In experiments on Mn2V2O7 (alpha, triclinic, P-1), the ordered moment is 5.19 μB (single crystal, for Mn, 4 K, single-crystal neutron diffraction refinement). According to r²SCAN, manganese pyrovanadate (Mn2V2O7) (C2/m) has a largest spin moment on one atom of 3.831 μB.